Calculated properties

GGA-PBEsol predicts that Au3 Cs1 Se2 in No. 164 has a theoretical density of 8.255 g/cc, a mean NN distance of 2.655 Å, an a of 6.158 Å, a c-axis lattice parameter of 5.402 Å and an average nearest-neighbor distance at the 3-coordinate Se site of 2.447 Å. Experiment gives it a = 6.281 Å (single crystal, single-crystal diffraction).
GGA-PBE predicts that Li2 Nb1 O6 Ta1 in No. 146 has a theoretical density of 5.873 g/cc, a mean NN distance of 1.940 Å, an a of 5.189 Å, a c-axis lattice parameter of 13.96 Å and an average nearest-neighbor distance at the 6-coordinate Li site of 2.180 Å.
GGA-PBEsol gives Na1 P1 Sn1 in No. 129 a theoretical density of 3.641 g/cc, a mean NN distance of 2.766 Å, an a of 5.170 Å, a c-axis lattice parameter of 5.893 Å and an average nearest-neighbor distance at the 4-coordinate Sn site of 2.753 Å.
r²SCAN predicts that Bi1 Fe1 O6 Sr2 in No. 123 has a theoretical density of 6.546 g/cc, a mean NN distance of 2.151 Å, an a of 4.085 Å, a c-axis lattice parameter of 8.149 Å and an average nearest-neighbor distance at the 6-coordinate Bi site of 2.064 Å.
PBE+D3(BJ) gives S1 Se3 Sn2 in No. 164 (P-3m1 order with 25% unlike pairs) a theoretical density of 5.678 g/cc, a mean NN distance of 2.683 Å, an a of 3.793 Å and a c-axis lattice parameter of 23.78 Å.
GGA-PBEsol gives VNbO4 in I-4m2 (spins alternating (110) planes) a theoretical density of 4.901 g/cc and a mean NN distance of 1.971 Å.
GGA-PBEsol gives C1 O8 Si3 in No. 65 a theoretical density of 4.139 g/cc, a mean NN distance of 1.688 Å, an a of 5.879 Å, a lattice constant b of 5.910 Å, a c-axis lattice parameter of 5.179 Å and an average nearest-neighbor distance at the 6-coordinate C site of 1.682 Å.
GGA-PBE gives Cd2 Ge1 O6 Si1 in No. 146 a theoretical density of 6.183 g/cc, a mean NN distance of 1.914 Å, an a of 5.072 Å, a c-axis lattice parameter of 15.24 Å and an average nearest-neighbor distance at the 6-coordinate Si site of 1.831 Å.